Simulation summary

With optB88-vdW, we obtain for KF (Fm-3m) (remark: without LO-TO splitting) a highest Γ-point phonon frequency of 197 cm^-1. When it is measured, the highest zone-centre phonon is 185.8 cm⁻¹.
Calculations on diamond-cubic germanium with HSE06+D3 (remark: without LO-TO splitting) yield a highest Γ-point phonon frequency of 313 cm^-1. In experiments on Ge (Fd-3m), the highest zone-centre phonon is 301 cm⁻¹ (diamond type, Raman scattering).
Calculations on cubic strontium difluoride (Fm-3m) with vdW-DF-cx (remark: without LO-TO splitting) yield a highest Γ-point phonon frequency of 284 cm^-1. Experimentally, it has a highest zone-centre phonon of 383 cm⁻¹ (fluorite, 300 K).
Calculations on 1T-platinum(IV) sulfide with r2SCANh (remark: without LO-TO splitting) yield a highest Γ-point phonon frequency of 347 cm^-1. In experiments on PtS2 (P-3m1), the highest zone-centre phonon is 343 cm⁻¹ (film, Raman).
With HSE06, we obtain for wurtzite zinc(II) oxide (remark: without LO-TO splitting) a highest Γ-point phonon frequency of 550 cm^-1. In the lab, ZnO (P63mc) shows a highest zone-centre phonon of 551.7 cm⁻¹ (single crystal, 10 K, inelastic neutron scattering).
Calculations on inverse spinel NFO (Imma) with PBEsol (remark: without LO-TO splitting) yield a highest Γ-point phonon frequency of 622 cm^-1. As measured, NiFe2O4 (spinel, Fd-3m) has a highest zone-centre phonon of 700 cm⁻¹ (powder, Raman).
Calculations on scheelite-type barium tungsten oxide (I4_1/a) with revPBE+D3 (remark: without LO-TO splitting) yield a highest Γ-point phonon frequency of 909 cm^-1. In experiments on it, the highest zone-centre phonon is 926 cm⁻¹ (scheelite, single crystal, 300 K, Raman scattering).
Calculations on sphalerite-type cadmium(II) telluride with r2SCAN+rVV10 (remark: without LO-TO splitting) yield a highest Γ-point phonon frequency of 140 cm^-1. As measured, it has a highest zone-centre phonon of 141 cm⁻¹ (Raman scattering).
With PBEsol, harmonic, on the crystal relaxed again in that, we obtain for wurtzite cadmium(II) selenide (P6_3mc) (remark: without LO-TO splitting) a highest Γ-point phonon frequency of 184 cm^-1.
Calculations on clausthalite (lead(II) selenide) with PBE+D3 (remark: without LO-TO splitting) yield a highest Γ-point phonon frequency of 53 cm^-1. In the lab, it shows a zone-centre TO phonon of 44 cm⁻¹ (NaCl type, 77 K).
Calculations on chalcostibite CuSbS2 (Pnma) with SCAN (remark: without LO-TO splitting) yield a highest Γ-point phonon frequency of 334 cm^-1. In experiments on CuSbS2 (chalcostibite, Pnma), the highest zone-centre phonon is 335 cm⁻¹ (film, Raman).
With PBE, we obtain for LiH (Fm-3m) (remark: without LO-TO splitting) a highest Γ-point phonon frequency of 584 cm^-1. Experiment gives it a highest zone-centre phonon of 592.4 cm⁻¹.
Calculations on BN (F-43m) with revTPSS (remark: without LO-TO splitting) yield a highest Γ-point phonon frequency of 1024 cm^-1. Measurements on it find a highest zone-centre phonon of 1055 cm⁻¹ (zinc blende, UV Raman).
With r²SCAN, we obtain for bismuth telluride iodide (BiTeI) (P3m1) (remark: without LO-TO splitting) a highest Γ-point phonon frequency of 150 cm^-1. In the lab, it shows a highest zone-centre phonon of 150 cm⁻¹ (trigonal layered ambient-pressure phase, single crystal, polarised Raman spectroscopy).
With optB88-vdW, we obtain for anatase titania (I4_1/amd) (remark: without LO-TO splitting) a highest Γ-point phonon frequency of 611 cm^-1. In experiments on it, the highest zone-centre phonon is 639 cm⁻¹ (anatase, powder, Raman).
With PET-MAD, harmonic, on a structure that the potential relaxed and DFT didn't, we obtain for rutile zinc difluoride (remark: without LO-TO splitting) a highest Γ-point phonon frequency of 522 cm^-1. Experiment gives it a highest zone-centre phonon of 522 cm⁻¹ (rutile, B2g Raman).